First-principles data

When SnGe4Se2Te3 [R3m, #160] is calculated with HSE06, the calculated bandgap is 0.28 eV.
We ran HSE12s on the (001) facet of Ni5Cu4 [I4/mmm, #139] (thickness t = 3.5 Å) and found that its calculated bandgap is 0.00 eV.
When Sc2CrC2 [C2/m] is calculated with r²SCAN, the calculated bandgap is 0.00 eV.
When vacancy-ordered double perovskite Cs2HfBr6 [Fm-3m] is calculated with HSE06, the calculated bandgap is 4.51 eV.
We ran PBEsol on InGa4ScN6 [Pmm2, #25] and found that its calculated bandgap is 1.26 eV.
We ran r²SCAN on Ni4Au2Ag3 [C2/m, #12] and found that its calculated bandgap is 0.00 eV.
When the (010) facet of lithium zirconate [Cmmm, #65] (thickness t = 9.5 Å) is calculated with HSE06, the calculated bandgap is 5.36 eV. In the lab, bulk Li2ZrO3 (C2/c) shows a smallest direct gap of 5.5 eV (powder, UV-vis diffuse reflectance).
When the (100) facet of Ca2HfO4 [Pbam, #55] (thickness t = 8.5 Å) is calculated with HSE06, the calculated bandgap is 3.39 eV.
When SrTeF6 [C2/m] is calculated with HSE06, the calculated bandgap is 5.70 eV.
When InGa4AsSb4 [Cm, #8] is calculated with HISS, the calculated bandgap is 0.75 eV.
When Mg2CdHgSe4 [P3m1, #156] is calculated with HSE06, the calculated bandgap is 1.38 eV.
We ran HSE06 on CdHg2S2Se [Cmc21, #36] and found that its calculated bandgap is 0.80 eV.